First-principles data

compound & space group & system & theory & remark & result & expt. \\
\hline
cubic CoZn4 & P213, No. 198 & - & r2SCAN+rVV10 & - & ΔEf 0.0 eV/atom & - \\
monoclinic HfZr4O & C2/c, No. 15 & - & r2SCAN & - & volume 20 A^3/atom & - \\
cubic Cs2TlInI6 & Fm-3m, No. 225 & - & HSE06 & - & calculated Eg (direct) 2.08 eV & - \\
tetragonal Hf2Zr6Pd3Ag & P4/mmm, No. 123 & - & r2SCAN & - & ΔEf -0.4 eV/atom & - \\
gamma-Fe2WO6 & - & element: O, u: Fe 1.5 & r2SCAN+U with 1.5 eV on Fe & - & O vacancy formation energy E_vac at the surface 2.76 eV & - \\
orthorhombic BaCuZn2(010) surface & Cmcm, No. 63 & - & the study of adsorption in HSE06+D4 (starting from r2SCAN's structures) & - & H* adsorption energy ΔE_ads (hybrid DFT, HSE06+D4) -0.62 eV & - \\
tetradymite (Bi14Te13S8) & R-3, No. 148 & - & r2SCAN+rVV10 & - & K0 30 GPa & - \\
Zr3V(P2O7)4 & P1 & (001) surface & r2SCAN & - & surface formation energy 0.8 J m⁻² & - \\
tetragonal La2Te(101) surface & I4/mmm, No. 139 & - & r2SCAN+rVV10 & - & surface formation energy 0.9 J m⁻² & - \\
orthorhombic CuHgSeCl & Pbam, No. 55 & - & r2SCAN & - & D_calc 6.54 g/cm3; signed distance to the hull of all other phases (positive above) 2 meV atom⁻¹; cohesive energy per atom 2.52 eV/atom & CuHgSeCl (orthorhombic): density = 6.67 g/cm³ (X-ray density from lattice parameters, X-ray diffraction) \\
trigonal Ba7MnRu16O48 & P31m, No. 157 & - & r2SCAN & the magnetic order is undecided & site magnetic moment (max.) 3.92 μB; magnetization 0.05 T & - \\
rhombohedral Ta11VN12 & R32, No. 155 & - & r2SCAN & - & net magnetization 0.0 μB per atom & - \\
alpha-ditantalum carbide & P-3m1, No. 164 & face: (0 1 1), rich: C & r2SCAN & - & minimum surface energy among (011) terminations at the C-rich end of the chemical potential range 2.69 J m⁻²; work function of the most stable (011) termination in the C-rich limit 4.46 eV & - \\
orthorhombic Sc2NiIn2Sn4(130) surface & Cmmm, No. 65 & without spin polarization & r2SCAN+rVV10 & - & E_vac − EF 4.3 eV & - \\
CsCl-type CaPd & Pm-3m & - & r2SCAN+rVV10 & - & ΔEf -0.6 eV/atom & - \\
tetragonal Ga2MoO6 & P42/mnm, No. 136 & - & G₀W₀@r2SCAN, before the exciton & - & calculated G0W0 band gap without excitonic effects 2.03 eV & - \\
monoclinic Sr3MgAu3(100) surface & C2/m, No. 12 & - & r2SCAN & - & surface formation energy 0.6 J m⁻² & - \\
Ni2Pt7 & P-31m & - & r2SCAN & - & ΔEf -0.1 eV/atom & - \\
chalcopyrite AuInTe2 & - & - & r2SCAN+rVV10 & - & net magnetization 0.0 μB per atom & - \\
triclinic scandium digermanate (Sc2Ge2O7) & P-1, No. 2 & without spin polarization & r2SCAN+rVV10 & - & volume 12 A^3/atom & - \\
triclinic Sc7W12MoO48 & P1, No. 1 & - & HSE06 & - & calculated bandgap 2.8 eV & - \\
SmGaTe2 & P21/m & - & r2SCAN+rVV10 & - & shear modulus 38 GPa; elastic modulus (E) 93 GPa & - \\
tetragonal Tm2MgGe2 & P4/mbm, No. 127 & - & r2SCAN & - & shear modulus 66 GPa; elastic modulus (E) 156 GPa & - \\
rhombohedral CdHf(BO3)2 & R-3, No. 148 & - & an optimally tuned hybrid with spin-orbit coupling & - & calculated bandgap 7.0 eV & - \\
TmVO3 & Pnma & - & r2SCAN & - & volume 11 A^3/atom & - \\
Ca2SnO4 & Pbam & - & PBEsol & - & volume 13 A^3/atom & volume = 13.02 Å³/atom (diffraction) \\
cubic ordered Cd0.875Zn0.125Te & F-43m, No. 216 & - & r2SCAN & - & ion-clamped dielectric constant (r²SCAN) 7.56 & - \\
pyrochlore lanthanum hafnium oxide & Fd-3m, No. 227 & - & r2SCAN & - & ion-clamped dielectric constant (r²SCAN) 4.31 & - \\
hexagonal Ti4InN & P63/mmc, No. 194 & - & r2SCAN & the magnetic order is undecided & site magnetic moment (max.) 0.70 μB; magnetization 0.00 T; Fermi-level spin polarization magnitude 0.00 %; min(E_non-FM) − EFM -4 meV per magnetic atom & - \\
Ho8Cr7O28(PO4) & I222 & - & r2SCAN+U & 4f moments left out & net magnetization 0.1 μB per atom & - \\
trigonal Zr6CN & P-31c, No. 163 & - & LDA & - & volume 18 A^3/atom & - \\
monoclinic Pb8Ti8O23 & Pm, No. 6 & - & r2SCAN+U & the crystal is unstable & O2 release energy 4.39 eV per molecule & - \\